{"formula": "orthorhombic In2TeS", "sg": "Fmmm, #69", "case": "uniaxial strain ∥ [001]: +1.6%", "xc": "r²SCAN", "volume per atom [Å³ per atom]": 30.4}
{"formula": "orthorhombic HfV2Sb3", "sg": "Cmcm, #63", "xc": "GGA-PBE", "lattice parameter along the a axis [angstrom]": 3.509, "unit-cell edge length b [angstrom]": 10.29, "unit cell dimension c [angstrom]": 13.40}
{"formula": "orthorhombic cadmium orthosilicate", "sg": "Pbam, #55", "xc": "SevenNet-l3i5 (machine-learned potential)", "volume per atom [Å³ per atom]": 11.3}
{"formula": "L12 lanthanum tristannide", "expt.": "bulk modulus = 51.5 GPa (295 K, from elastic constants of the neutron phonon dispersion)", "xc": "r²SCAN", "B0 [GPa]": 60}
{"formula": "trigonal MgHgZnS3", "sg": "P3m1, #156", "case": "-2.4% biaxial strain parallel to (0001), zero out-of-plane strain", "xc": "GGA-PBEsol", "remark": "doubtful", "mean electronic dielectric constant ε∞": 6.398, "n∞ (orientational average)": 2.529}
{"formula": "tetragonal RuCo2NiSi8", "sg": "P4/mmm, #123", "xc": "MACE-MPA-0 (machine-learned potential)", "volume per atom [Å³ per atom]": 13.6}
{"formula": "rhombohedral Ga5P4As", "sg": "R3m, #160", "case": "uniaxial strain ∥ [1-100]: +1.6%", "xc": "GGA-PBEsol", "electron effective mass m* [mₑ]": 0.19}
{"formula": "NaW7", "sg": "P-4m2", "case": "-3% biaxial strain in the (110) plane", "xc": "GGA-PBE", "electronic density of states near the Fermi level (within about 0.2 eV) [states/eV per atom]": 0.654, "strain energy [meV per atom]": 28.00, "mean in-plane normal stress in the tension-positive convention [GPa]": -9.441}
{"formula": "2H-CuAlO2", "sg": "P63/mmc", "expt.": "a = 2.858, c = 11.293 Å (diffraction); CuAlO2 (rhombohedral, R-3m): density = 5.104 g/cm³ (X-ray)", "xc": "r²SCAN", "ρ [g/cc]": 5.138, "mean nearest-neighbor separation [angstrom]": 1.875, "lattice parameter along the a axis [angstrom]": 2.843, "unit cell dimension c [angstrom]": 11.32, "smallest separation between any copper atom and another atom [angstrom]": 1.866}
{"formula": "LaAlO3", "sg": "I4/mcm", "case": "+4.5% shear strain between [110] and [001]", "xc": "MACE-MPA-0 (machine-learned potential)", "strain energy [meV per atom]": 7.402, "stress in shear [GPa]": 5.857}
{"formula": "rhombohedral Sc3InN4", "sg": "R-3m, #166", "case": "(0001) plane strained biaxially by -0.8%", "xc": "GGA-PBE", "lattice parameter along the a axis [angstrom]": 3.214, "unit cell dimension c [angstrom]": 31.57, "ρ [g/cc]": 5.394, "mean nearest-neighbor separation [angstrom]": 2.260, "shortest N–neighbor distance in the first coordination shell [angstrom]": 2.240, "distance from nitrogen to the furthest atom in its first coordination sphere [angstrom]": 2.322}
{"formula": "monoclinic YLuSi2O7", "sg": "C2/m, #12", "xc": "r2SCAN+rVV10", "electron effective mass m* [mₑ]": 0.50}
{"formula": "TaSi5C6", "sg": "P3m1", "xc": "LDA", "electronic density of states near the Fermi level (within about 0.4 eV) [states/eV per atom]": 0.220}
{"formula": "rhombohedral MgHfBi2", "sg": "R-3m, #166", "xc": "GGA-PBE", "remark": "without LO-TO splitting", "top zone-centre optical mode [cm^-1]": 185}
{"formula": "orthorhombic TiCrN2", "sg": "Imma, #74", "xc": "PET-OMat-S (machine-learned potential)", "transverse wave speed cT in a polycrystalline solid [km s⁻¹]": 4.578, "Debye characteristic temperature from elastic data [K]": 723.4}
{"formula": "rhombohedral HfZr2GeSe8", "sg": "R3m, #160", "case": "pressure: 4 GPa", "xc": "GGA-PBE", "electronic density of states near the Fermi level (within about 0.4 eV) [states/eV per atom]": 0.362}
{"formula": "hexagonal SnGe", "sg": "P6_3/mmc, #194", "xc": "GGA-PBEsol", "volume per atom [Å³ per atom]": 23.5}
{"formula": "BaSr2O3", "sg": "P-3m1", "case": "-3% uniaxial strain along [0001]", "xc": "RPBE", "volume per atom [Å³ per atom]": 19.3}
{"formula": "tetragonal Mg2SnSiN4", "sg": "I-4, #82", "case": "(001) plane strained biaxially by +1%", "xc": "GGA-PBEsol", "orientationally averaged effective hole mass (harmonic average) [mₑ]": 1.024, "strain energy [meV per atom]": 1.013, "mean in-plane normal stress in the tension-positive convention [GPa]": 1.367}
{"formula": "tetragonal Ba2ZrSnO6", "sg": "P4/mmm, #123", "case": "(001) plane strained biaxially by +2.4%", "xc": "GGA-PBEsol", "electron effective mass m* [mₑ]": 0.31}
{"formula": "monoclinic Zr6HfGeO16", "sg": "C2, #5", "xc": "GGA-PBE", "formation energy from the elements [eV/atom]": -3.22}
{"formula": "tetragonal InBSb2", "sg": "P-4m2, #115", "case": "(100) plane strained biaxially by +3%", "xc": "GGA-PBEsol", "volume per atom [Å³ per atom]": 25.9}
{"formula": "anti-K2NiF4-type Ca4P2O", "case": "+2.25% biaxial strain parallel to (110), zero out-of-plane strain", "xc": "LDA", "orientationally averaged effective hole mass (harmonic average) [mₑ]": 0.506, "strain energy [meV per atom]": 10.16, "mean in-plane normal stress in the tension-positive convention [GPa]": 3.490}
{"formula": "rhombohedral TiB12C2", "sg": "R-3m, #166", "xc": "GGA-PBEsol", "formation energy from the elements [eV/atom]": -0.06}
{"formula": "tetragonal In3Ga2P5", "sg": "I-4m2, #119", "case": "uniaxial strain ∥ [100]: -2.4%", "xc": "LDA", "volume per atom [Å³ per atom]": 22.7}
{"formula": "monoclinic tetrachlorotitanium", "sg": "P2/c, #13", "case": "fixed HfCl4 cell", "xc": "GW (G0W0@PBE)", "calculated Eg^dir [eV]": 4.950}
{"formula": "tetragonal Zn3SSe2", "sg": "I-4m2, #119", "xc": "GGA-PBEsol", "volume per atom [Å³ per atom]": 21.3}
{"formula": "tetragonal NiCdSb3", "sg": "I4mm, #107", "case": "fixed PtCdSb3 cell", "xc": "rVV10", "mean nearest-neighbor separation [angstrom]": 2.748, "mean bond length between the Ni site and its 10 nearest neighbours [angstrom]": 3.017}
{"formula": "tetragonal NaO4I", "sg": "I4_1/a, #88", "case": "uniaxial strain ∥ [110]: +2.4%", "xc": "PW91", "strain energy [meV per atom]": 0.927, "uniaxial tensile stress (negative in compression) [GPa]": 0.774}
{"formula": "trigonal ScGe2SbTe5", "sg": "P3m1, #156", "case": "(0001) plane strained biaxially by +0.5%", "xc": "rev-vdW-DF2", "volume per atom [Å³ per atom]": 29.3}
{"formula": "rhombohedral Mg2Cd4ZnS7", "sg": "R-3m, #166", "case": "(0001) plane strained biaxially by -2%", "xc": "PET-OMAD-S (machine-learned potential)", "strain energy [meV per atom]": 6.611, "mean in-plane normal stress in the tension-positive convention [GPa]": -2.912}
{"formula": "orthorhombic InCuS", "sg": "Pma2, #28", "xc": "rVV10", "calculated energy gap [eV]": 0.00}